Computed values

NaH (Fm-3m) | LDA (remark: without LO-TO splitting) | highest optical phonon frequency at Γ 566 cm⁻¹; vs measured: highest zone-centre phonon 500.3 cm⁻¹ (powder, zone-centre TO phonon)
tetragonal LiYO2 (I41/amd) | r2SCAN+D3(BJ)-ATM (remark: without LO-TO splitting) | highest optical phonon frequency at Γ 513 cm⁻¹
monoclinic ordered In2Se2.5S0.5 (Pm) | HSE06 (remark: without LO-TO splitting) | highest optical phonon frequency at Γ 332 cm⁻¹
monoclinic Pb2Sn2Se2STe (Cm), +3% (001) biaxial strain, out-of-plane dimension fixed | PET-OMat-S (machine-learned potential) (remark: without LO-TO splitting) | highest optical phonon frequency at Γ 162 cm⁻¹
rhombohedral CaHOF (R3m) | vdW-DF3-opt2 (remark: without LO-TO splitting) | highest optical phonon frequency at Γ 3486 cm⁻¹
AlB2P2Sb (P3m1) | PBEsol (remark: without LO-TO splitting) | highest optical phonon frequency at Γ 705 cm⁻¹
VPd3 (Pm-3m), +1.6% biaxial strain in the (111) plane | PBEsol (remark: not the ground state; without LO-TO splitting) | highest optical phonon frequency at Γ 219 cm⁻¹
Ca2In3GaTe8 (Pm), +2.4% biaxial strain in the (010) plane | r²SCAN (remark: without LO-TO splitting) | highest optical phonon frequency at Γ 208 cm⁻¹
alpha-Si3N4, shear strain of +4.5% between the [0001] and [11-20] directions | r²SCAN (remark: without LO-TO splitting) | highest optical phonon frequency at Γ 1040 cm⁻¹; vs measured: unstrained Si3N4 (P31c): highest zone-centre phonon 1034 cm⁻¹ (powder, Raman spectroscopy at room temperature)
BaY2Se3 (P-3m1), on the lattice of BaLa2Se3 | PBEsol (remark: without LO-TO splitting) | highest optical phonon frequency at Γ 165 cm⁻¹
tetragonal CaZrGa (P4/nmm) | PBEsol (remark: without LO-TO splitting) | highest optical phonon frequency at Γ 214 cm⁻¹
rhombohedral Sr2AsI (R-3m), -1.5% uniaxial strain parallel to [1-100] | HSE06 (remark: without LO-TO splitting) | highest optical phonon frequency at Γ 157 cm⁻¹
monoclinic Hg2Sn2As3Sb (C2) | r²SCAN (remark: without LO-TO splitting) | highest optical phonon frequency at Γ 219 cm⁻¹
monoclinic Mg2C3 (C2/m) | PBEsol (remark: without LO-TO splitting) | highest optical phonon frequency at Γ 1737 cm⁻¹
Na2LaBiSe4 (P2/m) | HSE06 (remark: without LO-TO splitting) | highest optical phonon frequency at Γ 181 cm⁻¹
orthorhombic InGa3SbAs3 (Amm2), under 2 GPa pressure | r²SCAN (remark: without LO-TO splitting) | highest optical phonon frequency at Γ 261 cm⁻¹
orthorhombic CoB (Pnma) | HSE06 (remark: without LO-TO splitting) | highest optical phonon frequency at Γ 729 cm⁻¹
Ba3NiO4 (I4/mmm) | PET-MAD-S 1.6 (machine-learned potential) (remark: without LO-TO splitting) | highest optical phonon frequency at Γ 591 cm⁻¹
trigonal BaSr2TiSn2O9 (P3m1) | rigid-ion Morse (force field) (remark: without LO-TO splitting) | highest optical phonon frequency at Γ 829 cm⁻¹
orthorhombic MoPt3 (Pmmn), (100) biaxial strain, ε = +0.8% | MEAM (force field) (remark: without LO-TO splitting) | highest optical phonon frequency at Γ 230 cm⁻¹
monoclinic In3AsS3 (Cm), +1.5% uniaxial strain parallel to [001] | HSE06 (remark: without LO-TO splitting) | highest optical phonon frequency at Γ 351 cm⁻¹
rhombohedral NaAg2AlF6 (R-3) | PBEsol (remark: without LO-TO splitting) | highest optical phonon frequency at Γ 557 cm⁻¹
rhombohedral RbAu3Si (R3m), (11-20) biaxial strain, ε = +0.5% | r²SCAN (remark: without LO-TO splitting) | highest optical phonon frequency at Γ 307 cm⁻¹
Zn2BN2Cl (C2/c) | optB88-vdW (remark: without LO-TO splitting) | highest optical phonon frequency at Γ 1681 cm⁻¹